Calculated properties

Within DFT (PBEsol), titanium gallium phosphide (Ti6Ga2P) (#189) (remark: without LO-TO splitting) is found to have a highest zone-center phonon of 449 cm⁻¹.
Pb4S3Se2Sn (#44) ((100)-plane biaxial strain: -3%, cell clamped out of plane) was studied in DFT (PBEsol) (remark: without LO-TO splitting), where its highest zone-center phonon equals 229 cm⁻¹.
lanthanum yttrium thallium sulfide (LaYTl2S4) (#10) ((001)-plane biaxial strain: +2.4%, cell clamped out of plane) was studied in DFT (r2SCAN) (remark: without LO-TO splitting), where its highest zone-center phonon equals 255 cm⁻¹.
Within DFT (r2SCAN), LiNaSe4SnZn (#7) (remark: without LO-TO splitting) is found to have a highest zone-center phonon of 326 cm⁻¹.
titanium yttrium sulfide (Ti2YS) (#160) was studied in DFT (r2SCAN) (remark: without LO-TO splitting), where its highest zone-center phonon equals 403 cm⁻¹.
Within DFT (PBEsol), θ-Al2O3 (C2/m) (-2% biaxial strain in the (001) plane) (remark: without LO-TO splitting) is found to have a highest zone-center phonon of 820 cm⁻¹. In experiments on unstrained Al2O3 (corundum, R-3c), the highest zone-centre phonon is 751 cm⁻¹ (ceramic, Raman backscattering).
intermetallic Hf2Al (#189) was studied in BLYP (remark: without LO-TO splitting), where its highest zone-center phonon equals 300 cm⁻¹.
Within hybrid DFT (HSE06), AgInTe2 (I-42d) (+2.25% uniaxial strain along [110], other dimensions held) (remark: without LO-TO splitting) is found to have a highest zone-center phonon of 161 cm⁻¹. In the lab, unstrained AgInTe2 (I-42d) shows a highest zone-centre phonon of 168 cm⁻¹ (far-infrared reflectivity).
Within PET-OMat-S (machine-learned potential), L10 CoPd (remark: without LO-TO splitting) is found to have a highest zone-center phonon of 212 cm⁻¹.
delafossite CuLaO2 (biaxially strained by -1.2% in the (0001) plane) was studied in DFT (PBEsol) (remark: without LO-TO splitting), where its highest zone-center phonon equals 651 cm⁻¹. As measured, unstrained CuLaO2 (3-layer polytype, R-3m) has a highest zone-centre phonon of 652 cm⁻¹ (powder, Raman).
O5SeTi6 (#189) ((10-10)-plane biaxial strain: +2%, cell clamped out of plane) was studied in CHGNet 0.3.0 (machine-learned potential) (remark: without LO-TO splitting), where its highest zone-center phonon equals 368 cm⁻¹.
intermetallic MgScCu4 (#216) was studied in DFT (r2SCAN) (remark: without LO-TO splitting), where its highest zone-center phonon equals 300 cm⁻¹.
SnN2 (Pa-3) was studied in PET-OMAD-S (machine-learned potential) (remark: without LO-TO splitting), where its highest zone-center phonon equals 871 cm⁻¹.
Within hybrid DFT (HSE06), vanadium germanide (V5Ge) (#65) (remark: without LO-TO splitting) is found to have a highest zone-center phonon of 345 cm⁻¹.
intermetallic MoRu2Al (#123) was studied in PET-OMAD-S (machine-learned potential) (remark: without LO-TO splitting), where its highest zone-center phonon equals 362 cm⁻¹.
Within HSE06+D3, gamma-GaSe (R3m) (remark: without LO-TO splitting) is found to have a highest zone-center phonon of 311 cm⁻¹. In the lab, it shows a highest zone-centre phonon of 307.4 cm⁻¹ (γ, single crystal, 298 K, A1 mode, Raman scattering).
SSe5SnTi2 (#156) was studied in rVV10 (remark: without LO-TO splitting), where its highest zone-center phonon equals 296 cm⁻¹.
Within rVV10, lead cadmium iodide (Pb2CdI6) (#162) (biaxially strained by -0.75% in the (0001) plane) (remark: without LO-TO splitting) is found to have a highest zone-center phonon of 116 cm⁻¹.
Within DFT (r2SCAN), intermetallic WPt2Cu (#123) (biaxially strained by +0.75% in the (100) plane) (remark: without LO-TO splitting) is found to have a highest zone-center phonon of 208 cm⁻¹.
Within DFT (PBEsol), Ba2ScO3F (P4/nmm) (-2.4% uniaxial strain along [001], other dimensions held) (remark: without LO-TO splitting) is found to have a highest zone-center phonon of 607 cm⁻¹.
Ba2CdF2Te2 (#115) was studied in hybrid DFT (HSE06) (remark: without LO-TO splitting), where its highest zone-center phonon equals 251 cm⁻¹.
ordered ZnS0.6Se0.2Te0.2 (#160) was studied in Stillinger-Weber (force field) (remark: without LO-TO splitting), where its highest zone-center phonon equals 450 cm⁻¹.
intermetallic VPd2 (#71) (uniaxial strain ε = -1.6% along [001]) was studied in MEAM (force field) (remark: without LO-TO splitting), where its highest zone-center phonon equals 259 cm⁻¹.
Within DFT (r2SCAN), intermetallic Zr2Ga (#194) (remark: without LO-TO splitting) is found to have a highest zone-center phonon of 221 cm⁻¹.
Within DFT (r2SCAN), Ca2HfZrP4 (P2/m) (remark: without LO-TO splitting) is found to have a highest zone-center phonon of 335 cm⁻¹.
intermetallic AgPt3 (#47) was studied in PET-OMAD-S (machine-learned potential) (remark: without LO-TO splitting), where its highest zone-center phonon equals 194 cm⁻¹.
Within PET-OMAD-S (machine-learned potential), CsTl2I3 (P-3m1) (remark: without LO-TO splitting) is found to have a highest zone-center phonon of 79 cm⁻¹.
Within hybrid DFT (HSE06), titanium iron boride (TiFeB2) (#38) (remark: without LO-TO splitting) is found to have a highest zone-center phonon of 838 cm⁻¹.
Within MACE-MPA-0 (machine-learned potential), KNaLiP (R3m) (remark: without LO-TO splitting) is found to have a highest zone-center phonon of 324 cm⁻¹.
strontium bismuth arsenide (Sr4BiAs) (#63) was studied in DFT (r2SCAN) (remark: without LO-TO splitting), where its highest zone-center phonon equals 161 cm⁻¹.
Within DFT (PBEsol), ordered In0.5Ga0.5P0.5As0.5 (#160) (remark: without LO-TO splitting) is found to have a highest zone-center phonon of 351 cm⁻¹.
NaGaO2 (R-3m) (+2% biaxial strain in the (0001) plane) was studied in DFT (r2SCAN) (remark: without LO-TO splitting), where its highest zone-center phonon equals 559 cm⁻¹.